* AlAs, r2SCAN-optimized structure: hybrid DFT (HSE06) (remark: on the structure from r²SCAN) high-frequency relative permittivity 8.16; vs experimental value: electronic permittivity = 8.16 (zincblende)
* Ca2CuO3 [#71]: r2SCAN+U, Reuss's bound, as under hydrostatic pressure bulk modulus K 120 GPa
* FeGe(OH)6 [#1]: revPBE+D3 (remark: D3 may have made this false) formation enthalpy -1.12 eV per atom
* hexagonal NbSi2: LAK lattice parameter along the a axis 4.823 Å, c 6.598 Å; vs experimental value: a = 4.79, c = 6.59 Å
* Ba2TiGe2O8 [#35]: B3LYP cell volume per atom 16.4 A^3/atom; vs experimental value: volume = 15.61 Å³/atom (diffraction)
* LiLuF4 [I41/a]: DFT (r2SCAN) bulk modulus K 93 GPa; vs experimental value: bulk modulus = 85 GPa (tetragonal I4_1/a, Birch-Murnaghan fit to experimental P-V data)
* BaMnO3 [#186]: r2SCAN+D4 (remark: without LO-TO splitting) maximum zone-center phonon frequency (no LO-TO splitting) 679 1/cm; vs experimental value: highest zone-centre phonon = 663 cm⁻¹ (polycrystal, 300 K, infrared reflectivity)
* B2 CoAl [#221]: DFT (LDA) lattice parameter along the a axis 2.794 Å; vs experimental value: a = 2.87 Å (β, cP2)
* TiAu2 [I4/mmm]: revPBE+D3 (remark: in its own antiferromagnetic order) net magnetization 0.00 μB per atom
* ZnSe: B3LYP theoretical smallest direct band-gap energy E_g,dir 2.34 eV; vs experimental value: band gap = 2.82 eV
* cubic SrTiO3 [Pm-3m]: hybrid DFT (HSE06) formation enthalpy -3.28 eV per atom; vs experimental value: formation enthalpy = -397 kcal/mol (perovskite, 298 K)
* RbOs2O6 [#227]: HSE06, corrected for spin-orbit coupling theoretical energy gap 0.00 eV; vs experimental value: band gap = 0 eV (a metal, no gap)
* RbBa2P5O15 [#7]: r2SCAN+rVV10 formation enthalpy -2.71 eV per atom
* 3C-SiC: rev-vdW-DF2 bulk modulus K 214 GPa; vs experimental value: bulk modulus = 221 GPa (zinc-blende (B3, 3C), powder, 300 K, in situ synchrotron XRD)
* tetragonal LaOCl: r2SCANh formation enthalpy -3.55 eV per atom; vs experimental value: formation enthalpy = -1018.8 kJ/mol (tetragonal, 298 K)
* YFe3 [R-3m]: rev-vdW-DF2 cell volume per atom 14.6 A^3/atom
* α-VIr [Cmmm]: vdW-DF2 net magnetization 0.00 μB per atom
* tetragonal LiYF4: MS2 cell volume per atom 11.9 A^3/atom; vs experimental value: volume = 11.93 Å³/atom (diffraction)
* O'3-NaNiO2: r2SCAN0 formation enthalpy -1.56 eV per atom
* monazite-type SrCrO4: optB86b-vdW cell volume per atom 14.3 A^3/atom; vs experimental value: volume = 14.26 Å³/atom (diffraction)
* Ba2V2Te2O11 [#11]: r2SCAN+D4 formation enthalpy -2.38 eV per atom
* cubic BAs [#216]: SCAN elastic constant C33 292 GPa, elastic constant C44 159 GPa, elastic constant C66 159 GPa; vs experimental value: C44 = 149 GPa (cubic, single crystal, 298 K)
* hP12-WB2 [#194]: rev-vdW-DF2 rigidity modulus μ of the isotropic aggregate 222 GPa, aggregate Young's modulus 543 GPa, isotropic Poisson's ratio 0.222, elastic constant C11 596 GPa, elastic constant C12 149 GPa, elastic constant C13 194 GPa
* sylvanite (AgAuTe4): r2SCANh cell volume per atom 29.5 A^3/atom; vs experimental value: volume = 27.81 Å³/atom (diffraction)
* UAs2 [P4/nmm]: r2SCAN+rVV10, corrected for spin-orbit coupling formation enthalpy -0.90 eV per atom; vs experimental value: formation enthalpy = -251 kJ/mol (298 K)
* Ag: OFR2 rigidity modulus μ of the isotropic aggregate 32.1 GPa, aggregate Young's modulus 88.2 GPa, isotropic Poisson's ratio 0.375, elastic constant C11 141 GPa, elastic constant C12 106 GPa, elastic constant C13 106 GPa; vs experimental value: shear modulus = 29 GPa (fcc), Young's modulus = 75.8 GPa (298 K), Poisson's ratio = 0.38 (298 K), C11 = 123 GPa, C12 = 92 GPa (cubic, single crystal, 298 K, adiabatic)
* stibnite Sb2S3 [#62], geometry optimized at the r²SCAN+rVV10 level: CAM-B3LYP theoretical smallest direct band-gap energy E_g,dir 4.31 eV; vs experimental value: smallest direct gap = 1.72 eV (single crystal, direct, optical absorption)
* perovskite KCuF3 [I4/mcm]: vdW-DF2 cell volume per atom 14.4 A^3/atom; vs experimental value: volume = 13.48 Å³/atom (diffraction)
* SrBi2O6 [P-31m], on the r2SCAN structure: QSGW theoretical smallest direct band-gap energy E_g,dir 4.47 eV
* Eu3In2P4 [Pnnm]: optB86b-vdW lattice parameter along the a axis 6.447 Å, lattice constant b 15.845 Å, c 4.297 Å; vs experimental value: a = 6.699, b = 16.097, c = 4.271 Å (90 K, diffraction, on the paper's own axes)
* Nb2SnC MAX phase: revPBE+D3 cell volume per atom 15.3 A^3/atom
* MnP-type CrAs: PBE+D3 bulk modulus K 103 GPa